* potassium tetrachloromanganate(II) (K<sub>2</sub>MnCl<sub>4</sub>) (Cmce, no. 64): r2SCAN+U+rVV10 calculated lowest direct bandgap 4.72 eV
* LiAsSe<sub>2</sub> (Cc, no. 9): HSE calculated lowest direct bandgap 1.39 eV, mass density 4.40 g cm⁻³, signed distance to the hull of all other phases (positive above) -5 meV per atom [experimental value: band gap = 1.06 eV (powder)]
* Tl<sub>2</sub>BiSbO<sub>4</sub> (C2, no. 5): HSE calculated lowest direct bandgap 2.80 eV
* arsenic trifluoride (AsF<sub>3</sub>) (R3m, no. 160): r2SCAN+D4 calculated lowest direct bandgap 6.76 eV
* In2Te3 (Pnnm): HSE calculated lowest direct bandgap 1.13 eV [experimental value: In2Te3 (F-43m): smallest direct gap = 1.14 eV (298 K)]
* NaNbO2 (P63/mmc): HSE calculated lowest direct bandgap 2.42 eV
* RbLuTeS (R3m): HSE calculated lowest direct bandgap 2.71 eV
* lithium hexafluorosilicate (Li<sub>2</sub>SiF<sub>6</sub>) (P312, no. 149): HSE calculated lowest direct bandgap 10.96 eV, mass density 2.88 g cm⁻³, signed distance to the hull of all other phases (positive above) 23 meV per atom [experimental value: Li2SiF6 (hexagonal, P321): density = 2.8 g/cm³]